How well do first-principles methods describe BaNpO3 (Pm-3m)?

Lattice constant a
- calculated, GGA-PBEsol: 4.366 Å
- expt.: 4.357 Å (cubic perovskite)
- expt.: 4.384 Å